DFT results

We ran HSE06 on AlAgGeS4 (I-4, No. 82) and found that its calculated band gap is 3.39 eV.
When SnAg2GeBr6 (R3, No. 146) (-4.5% uniaxial strain along [0001]) is calculated with PBEsol+D3(BJ), the calculated band gap is 2.57 eV.
When AgCs2Br (P4/mmm, No. 123) is calculated with MGGAC, the calculated band gap is 0.90 eV.
When Ag4HfMg (Cmmm, No. 65) is calculated with LDA, the calculated band gap is 0.00 eV.
We ran HSE06 on Fe2Pt (Cmmm) (on the lattice of Fe2Co) and found that its calculated band gap is 0.00 eV.
When InBa2PO6 (Fm-3m, No. 225) (+2.25% biaxial strain in the (001) plane, other dimensions held) is calculated with HSE06, the calculated band gap is 1.77 eV.
We ran HSEsol on anti-K2NiF4-type Ca4As2O and found that its calculated band gap is 1.90 eV.
When Al2PSb (R3m, No. 160) (at 4 GPa) is calculated with TASK, the calculated band gap is 0.90 eV.
When Al3CuIr (I4mm, No. 107) is calculated with HSE06, the calculated band gap is 0.00 eV.
We ran DD-RSH-CAM on wurtzite AlN (P63mc, No. 186) and found that its calculated band gap is 6.52 eV. In experiments on it, the band gap is 6.28 eV.
We ran HISS on Pt2ZrS2Te4 (P3m1, No. 156) (+0.75% biaxial strain in the (0001) plane) and found that its calculated band gap is 0.00 eV.
When rutile-type ZrO2 is calculated with GW (G₀W₀@r2SCAN), the calculated band gap is 5.33 eV. When ZrO2 (P21/c) is measured, the band gap is 5.5 eV.
When ZnSb2Te (R3m, No. 160) is calculated with r2SCAN0, the calculated band gap is 0.79 eV.
When Be4NaAs3 (R-3m, No. 166) is calculated with HSE06, the calculated band gap is 1.07 eV.
When Fe2Co3Ge (P-3m1) (-3% uniaxial strain along [0001]) is calculated with HSE06, the calculated band gap is 0.00 eV.
We ran r2SCAN+D3(BJ) on MoSnS4 (R3m, No. 160) and found that its calculated band gap is 0.22 eV.